First-principles data

Compound; Symmetry; Case; measured; Functional; Remark; Ionization energy [eV]
CsBiF6 (11-20) surface; R-3; slab thickness = 4.1 Å; -; HSE06@PBE; -; 11.24
InAlSe2; -; sheet; -; HSE06@PBE; doubtful; 6.41
Li2PbGeS4 (100) surface; I-42m; slab thickness = 13.0 Å; -; r2SCAN meta-GGA; -; 6.49
wurtzite ZnS; P63mc; (10-10) surface, 6.7 Å film; ZnS (phase not stated): ionisation energy 7.5 eV; PBE0@PBE; -; 7.24
Zr2N2O; -; (001) thin film, ~8 Å thick, indexed on the ordered crystal's axes; -; AM05; -; 5.22
ordered Cd0.5Zn0.5S (11-20) surface; R3m; slab thickness = 11.8 Å; -; DFT (PBEsol); -; 5.99
ZnO; -; (110) thin film, ~9 Å thick, outermost Zn replaced by Mg; -; DFT (PBEsol); -; 4.32
In2AsSb; R3m; (11-20) surface, 8.9 Å film; -; PBE+D3(BJ); -; 4.63
ordered AlP0.5As0.5 (11-20) surface; P3m1; slab thickness = 9.8 Å; -; DFT-LDA; -; 5.76
InS; -; freestanding sheet; -; DFT (PBEsol); -; 6.40
θ-Al2O3; C2/m; (100) surface, 5.8 Å film; -; DFT (PBEsol); -; 7.00
CdS; -; (110) thin film, ~10 Å thick, outermost S replaced by Se; -; DFT (PBEsol); -; 5.70
ordered InBr0.25Cl0.75; -; freestanding sheet; -; DFT (PBEsol); -; 5.01
SnS2 (001) surface; Fd-3m; slab thickness = 10.6 Å; SnS2 (2H polytype, hexagonal layered, P-3m1): ionisation energy 6.44 eV (single crystal, (001) face, 300 K, XPS valence band and secondary electron cut-off); BLYP+D3(BJ); -; 5.67
InAlSbBi; R3m; (11-20) surface, 4.6 Å film; -; PBE+D3(BJ); -; 4.49
tetragonal HfO2 (100) surface; -; slab thickness = 16.0 Å; -; HSE06@PBE; -; 6.72